DFT results

At the PBEsol level, B2 Co3 Gd1 in No. 191 (+1.5% [0001] uniaxial strain) shows an electronic density of states near the Fermi level (within about 0.2 eV) of 0.585 states/eV per atom, a spin polarization ratio near the Fermi energy of 0.75 %, a maximum site-projected spin moment of 6.788 μB and an applied uniaxial stress (σ > 0 for tension) of 3.141 GPa.

At the r²SCAN level, N7 Ti4 V3 in No. 12 (+2% [100] uniaxial strain) shows an electronic density of states near the Fermi level (within about 0.4 eV) of 0.473 states/eV per atom, an E_strain of 4.685 meV atom⁻¹ and an applied uniaxial stress (σ > 0 for tension) of 8.065 GPa.

According to PBE, Na6PbO5 in I4mm has a calculated lowest direct band-gap energy E_dir of 1.076 eV.

At the PW91 level, A-neodymium oxide shows a maximum site-projected spin moment of 2.979 μB. As measured, Nd2O3 (P-3m1) has an ordered moment of 1.87 μB (trigonal A-type, ceramic, for Nd, 0.28 K, neutron powder diffraction).

At the PW91 level, rhombohedral bismuth in No. 166 shows an isotropically averaged Drude plasma energy of 2.172 eV, an ωp (basal plane) of 2.318 eV and a ρλ figure of merit for basal-plane transport of 79.56 10⁻¹⁶ Ω m².

At the PBE level, GaP (gallium phosphide) in No. 166 ((0001) in-plane biaxial strain of +1.2%) shows a calculated band gap of 0.90 eV. Measurements on unstrained GaP (zincblende, F-43m) find a band gap of 2.25 eV (indirect).

According to HSE06, a sheet of GeSe (+3% biaxial strain in its plane) has a calculated band gap of 1.55 eV.

According to LDA, α-SnSe in Pnma has a calculated band gap of 0.37 eV. Experiment gives it a band gap of 0.9 eV (orthorhombic).

At the MS2 level, ordered PbSe₀.₅Te₀.₅ in No. 6 (remark: doubtful) shows a hole conductivity effective mass (directional harmonic mean) of 0.105 m0.

According to PBE+D3(BJ), WS₂ (tungsten disulfide) in No. 194 ((0001) in-plane biaxial strain of -0.5%) has a calculated lowest direct band-gap energy E_dir of 1.905 eV. When unstrained WS2 (P63/mmc) is measured, the smallest direct gap is 2.0 eV (300 K, A exciton transition energy, exciton binding not added).

According to PET-OMat-S (machine-learned potential), L21 Ni₂ZnGe has a min. optical phonon freq. at Γ (imag. as negative) of 140.6 1/cm.

At the LDA level, AgSe in C2/c shows an electronic density of states near the Fermi level (within about 0.4 eV) of 0.408 states/eV per atom and a ΔE (vs. C2/c phase) of 11.85 meV atom⁻¹.

At the PBEsol level, ordered Cd₀.₅Zn₀.₅Te in No. 160 shows an average electron effective mass of 0.07 m0.

At the PBE0 level, Al1 Mg1 O4 Sc1 in No. 39 (under an applied pressure of 6 GPa) shows a calculated lowest direct band-gap energy E_dir of 5.889 eV.

According to rSCAN, C2 N2 Nb3 Ti1 in No. 156 ((0001) in-plane biaxial strain of +1%) has an electronic density of states near the Fermi level (within about 0.4 eV) of 0.490 states/eV per atom.

According to GFN1-xTB (tight binding), fcc copper has a longitudinal sound speed in the polycrystalline material of 3.538 km s⁻¹, a transverse elastic wave velocity in the polycrystal of 1.487 km s⁻¹ and a Debye temperature from elastic constants of 207.9 K. Experiment gives it a longitudinal speed of sound of 4760 m/s (fcc), a transverse speed of sound of 2.26 km/s (293 K, isotropic solid) and a Debye temperature of 320 K (calorimetric).

According to PBE, RuCo4Si10 in C2/m has an electronic density of states near the Fermi level (within about 0.4 eV) of 0.348 states/eV per atom.

According to r²SCAN, Ba1 F3 Na1 in No. 221 has a hole conductivity effective mass (directional harmonic mean) of 2.140 m0.

According to PBE, Bi1 Pb2 S6 Ta1 in No. 12 has a hole conductivity effective mass (directional harmonic mean) of 0.436 m0.

According to r²SCAN, ordered W₀.₇₅Mo₀.₂₅SSe in No. 187 (remark: doubtful: it includes the strain energy of another functional's geometry) has a formation energy per atom of -0.77 eV atom⁻¹.

At the SevenNet-l3i5 (machine-learned potential) level, Co1 La2 Ni1 Se6 in No. 148 (sheared by +1.5% between the [11̄00] and [0001] axes) shows an E_strain of 0.206 meV atom⁻¹ and a shear stress σs of 0.205 GPa.

According to PBE+D3(BJ), Hf1 S2 Se2 Sn1 in No. 156 (under an applied pressure of 4 GPa) has a volumetric change of -8.552 %.

At the rev-vdW-DF2 level, ordered FeSe₀.₅Te₀.₅ in No. 99 shows an electronic density of states near the Fermi level (within about 0.2 eV) of 0.784 states/eV per atom, an average electron speed at the Fermi level of 2.643 10⁵ m/s, a spin polarization ratio near the Fermi energy of 0.74 % and a maximum site-projected spin moment of 1.744 μB.

According to PBEsol, Ge2 Pb1 Sn1 in No. 115 ((110) in-plane biaxial strain of -1%) has an E_strain of 1.480 meV atom⁻¹ and an avg. in-plane stress (+ = tension) of -0.746 GPa.